DFT results

Calculations on Li2AgPb in F-43m with r2SCAN meta-GGA yield a cell volume per atom of 18.7 A^3/atom. When it is measured, the volume is 18.61 Å³/atom (diffraction). With r²SCAN+rVV10, we obtain for TlCuMgTe₂ in I4̄m2 a cell volume per atom of 27.5 A^3/atom. With DFT (PBE), we obtain for TaIrGe in F-43m a cell volume per atom of 18.2 A^3/atom. With r2SCAN meta-GGA, we obtain for Au₃HgBi₂ in P6̄m2 a cell volume per atom of 25.2 A^3/atom.